Sr-Pd-Bi compound SrPd2Bi2 (P2_1/m) | r2SCAN+rVV10 | magnetic moment 0.00 μB per atom
Ca-Mg-Al compound CaMg8Al4 (I4/mmm) | r2SCAN | magnetic moment 0.00 μB per atom
iron cobalt gallium germanide Fe4Co8Ga3Ge (Pm-3m) | r2SCAN | magnetic moment 1.32 μB per atom
Bi3AsTe6 (R3m) | r2SCAN+rVV10 | magnetic moment 0.00 μB per atom
potassium monophosphide (KP) (P2_12_12_1) | r2SCAN+rVV10 | magnetic moment 0.00 μB per atom
calcium indium tantalum oxide Ca2InTaO6 (R3) | r2SCAN | magnetic moment 0.00 μB per atom
double perovskite Mn2FeSbO6 | r2SCAN+U | magnetic moment 0.00 μB per atom; vs measured: Mn2FeSbO6 (ilmenite-type, Fe/Sb disordered, R-3): saturation moment per atom 0.435 μB (ceramic, 10 K, SQUID magnetometry)
zinc tellurite (ZnTeO3) (Pbca) | r2SCAN | magnetic moment 0.00 μB per atom
Sn2Sb2Te5 (P-3m1) | r2SCAN | magnetic moment 0.00 μB per atom
titanium copper oxide Ti3Cu2O (P4_132) | r2SCAN+rVV10 | magnetic moment 0.00 μB per atom
yttrium scandium sulfide Y6ScS8 (Fm-3m) | r2SCAN+rVV10 | magnetic moment 0.00 μB per atom
Sc2(SeO3)3 (P63/m) | r2SCAN+rVV10 | magnetic moment 0.00 μB per atom
thiospinel copper thiochromite | r2SCAN | magnetic moment 0.73 μB per atom; vs measured: saturation moment per atom 0.71 μB (spinel)
lanthanum gold aluminum germanide La2Au3Al4Ge (P-4m2) | r2SCAN | magnetic moment 0.00 μB per atom
Sr-Zn-Al compound Sr3Zn3Al2 (Cmcm) | r2SCAN | magnetic moment 0.00 μB per atom
Fe-Be compound FeBe3 (Pm-3m) | r2SCAN | magnetic moment 0.43 μB per atom
MgSn(CO3)2 (R-3) | optB86b-vdW | magnetic moment 0.00 μB per atom
strontium zinc germanide SrZnGe (P-6m2) | r2SCAN | magnetic moment 0.00 μB per atom
Sr2La2Cu3FeO10 (Pbam) | r2SCAN+U | magnetic moment 0.00 μB per atom
CuScSeS (P3m1) | r2SCAN | magnetic moment 0.00 μB per atom
MgMnO3 ilmenite | r2SCAN | magnetic moment 0.00 μB per atom
Mn-Ga compound Mn2Ga3 (I4/mmm) | r2SCAN | magnetic moment 0.00 μB per atom
CuInTeS (Cc) | r2SCAN | magnetic moment 0.00 μB per atom
CdGeAsP (I2_12_12_1) | r2SCAN | magnetic moment 0.00 μB per atom